| Compound | Symmetry | Case | Functional | Result | experiment |
|---|---|---|---|---|---|
| sodium silver cobalt oxide Na₃AgCoO₄ | #1 | - | r²SCAN | density 3.80 g/cm³; energy above competing phases 119 meV/atom; cohesive energy 3.64 eV/atom | - |
| manganese iridium carbide Mn₃IrC | #221 | double counting: fixed, kelvin: 600 | PBEsol+DMFT at 600 K with a fixed double counting, paramagnetic | paramagnet's gap by DMFT 0.0 eV; paramagnet's largest lasting local moment along one axis by DMFT 2.6 μB; largest instantaneous local moment along one axis by DMFT 3.01 μB | - |
| MnO(OH) | P1 | - | r2SCAN+U+rVV10 | volume 9.2 Å³ per atom | MnO(OH) (Pnma): volume = 8.72 Å³/atom (diffraction) |
| potassium chromium silver arsenide K₄CrAgAs₃ | #11 | - | r²SCAN | largest atomic moment 3.32 μB; magnetisation 0.00 T; lead of parallel spins over the best other order -140.4 meV per magnetic atom | - |